Calculated properties

Calculations on Al$_6$P$_5$As (Cm) with PET-OMAD-S (machine-learned potential) yield a lowest optical phonon frequency at Γ (imaginary shown as negative) of 81.25 1/cm.
Measurements on unstrained CdGa2Se4 (I-4) find a band gap of 2.43 eV. With PBEsol, we obtain for CdGa$_2$Se$_4$ (Fd$\bar{3}$m) (keeping the CdAl$_2$Se$_4$ lattice) (remark: doubtful: the gap is so narrow that the bands may be crossed or inverted) a theoretical bandgap of 0.09 eV.